First-principles data

DFT-PBEsol gives orthorhombic Fe₂PtPd₃Ni₂ (Pmm2, #25) (+0.8% biaxial strain in the (001) plane) a distance from Pd to its farthest first-shell neighbor of 2.740 Å and an out-of-plane strain ε_⊥ for the (001) orientation of -0.953 %.
optB88-vdW gives AuTl3 (Pm-3n) a mean atomic volume of 28.0 Å3/atom.
DFT-PBEsol gives rhombohedral Mn₃PtN (R3̄m, #166) (at 16 GPa) a DOS near E_F (about ±0.4 eV) of 1.169 states/eV per atom and a highest spin moment of any atom of 1.098 μB.
PBE+U predicts that trigonal In₃V₅O₁₄ (P31m, #157) has a unit cell dimension a of 8.835 Å and a c of 5.346 Å.
Stillinger-Weber (force field) predicts that R8 Si (R3̄, #148) (+1% uniaxial strain along [0001], other dimensions held) has an elastic strain energy of 0.728 meV atom⁻¹ and a tension-positive uniaxial stress of 1.232 GPa.
DFT-r2SCAN gives orthorhombic Pb₂HfSnO₆ (Pmm2, #25) (-1% biaxial strain in the (010) plane) a calculated smallest valence-to-conduction band gap at the same k-point of 3.309 eV.
HSE06@PBE predicts that Li2Al2SiGe3O12 (P1) (+1.6% uniaxial strain along [100], other dimensions held) has a calculated E_gap of 5.37 eV.
DFT-PBE gives monoclinic Hf₅C₂N₃ (C2/m, #12) a mean atomic volume of 12.0 Å3/atom.
WC predicts that α-Sr₃P₂O₈ (R3̄m, #166) (+2% uniaxial strain along [11-20], other dimensions held) has a harmonic mean of the directional hole effective masses of 1.915 m₀, an elastic strain energy of 2.623 meV atom⁻¹ and a tension-positive uniaxial stress of 3.226 GPa.
DFT-PBEsol gives tetragonal Ba₂GaTaN₄ (P4mm, #99) a mean atomic volume of 16.3 Å3/atom.
DFT-r2SCAN predicts that TiTaRu2 (P4/mmm) (+2% uniaxial strain along [001]) has a calculated E_gap of 0.00 eV.
WC gives CsCl-type CoSi (Pm-3m) a mean atomic volume of 10.5 Å3/atom.
MACE-MPA-0+D3(BJ) (machine-learned potential) predicts that SrSc2TiO6 (Imm2) has a mean atomic volume of 12.5 Å3/atom.
DFT-r2SCAN predicts that orthorhombic TiSi (Cmmm, #65) (+4.5% biaxial strain in the (001) plane) has a lowest zone-center optical phonon frequency (negative if imaginary) of 132.1 cm⁻¹.
GLLB-SC predicts that hexagonal Mg₃SeTe₂ (P6₃mc, #186) has an electron effective mass of 0.24 m₀.
PET-OMat-S (machine-learned potential) gives orthorhombic YHfC₄ (Pmmm, #47) (-1% biaxial strain in the (001) plane) an elastic strain energy of 3.747 meV atom⁻¹ and an average in-plane stress (σ_xx + σ_yy)/2 (tensile > 0) of -5.954 GPa.
SevenNet-0 (machine-learned potential) gives Sn2ZrTiO6 (P4/mmm) a lowest zone-center optical phonon frequency (negative if imaginary) of -248.2 cm⁻¹.
DFT-r2SCAN gives AuIn4 (I4/mmm) a mean atomic volume of 24.0 Å3/atom.
BLYP gives tetragonal Bi₂IrCoO₆ (P4mm, #99) a net magnetic moment μ of 0.16 μB/atom.
DFT-PBEsol gives Zr₂CSn MAX phase (P6₃/mmc, #194) a DOS near E_F (about ±0.2 eV) of 0.403 states/eV per atom.
MACE-MPA-0+D3(BJ) (machine-learned potential) predicts that monoclinic In₇AlP₆As₂ (Pm, #6) has an incompressibility of 71 GPa.
DFT (LDA) gives In2GaAs3 (I-4m2) a unit cell dimension a of 4.160 Å, a c of 17.77 Å, a calculated density of 5.661 g/cm3 and an average nearest-neighbor distance ⟨d_NN⟩ of 2.532 Å.
DFT (LDA) gives 2H-AlP (remark: without LO-TO splitting) a top zone-centre optical mode of 440 cm⁻¹.
DFT (LDA) gives Ga3AlSb4 (R3m) (remark: doubtful: the gap is so narrow that the bands may be inverted) an electron effective mass of 0.02 m₀.
PET-OMat-S (machine-learned potential) predicts that rhombohedral LaCeH₆ (R3̄m, #166) has an incompressibility of 71 GPa.
DFT-PBEsol predicts that rock-salt MgS (Fm-3m) has a mean atomic volume of 17.4 Å3/atom. As measured, it has a volume of 17.61 Å³/atom (diffraction).
PET-OMat-S (machine-learned potential) gives 15R-SiC (R3m, #160) (-0.5% biaxial strain in the (0001) plane) an elastic strain energy of 0.957 meV atom⁻¹ and an average in-plane stress (σ_xx + σ_yy)/2 (tensile > 0) of -2.958 GPa.
DFT-PBEsol predicts that MgAl3 (Cmmm) (-1.5% biaxial strain in the (001) plane) has a calculated E_gap of 0.00 eV.
GLLB-SC gives wurtzite ZnO (P6₃mc, #186) (at 10 GPa) a calculated E_gap of 2.36 eV. Experiment gives ZnO (P63mc) at ambient pressure a band gap of 3.2 eV (300 K).
DFT-PBEsol gives ReB2-type WB₂ a mean atomic volume of 9.4 Å3/atom. In the lab, WB2 (P6/mmm) shows a volume of 8.03 Å³/atom (diffraction).
DFT-r2SCAN gives orthorhombic TiTaWAl₉ (Fmm2, #42) (remark: doubtful: it includes the strain energy of another functional's geometry) a ΔH_f of -0.34 eV per atom.
PET-OMat-S (machine-learned potential) gives tetragonal NiGa₄ (I4/mmm, #139) a mean atomic volume of 17.4 Å3/atom.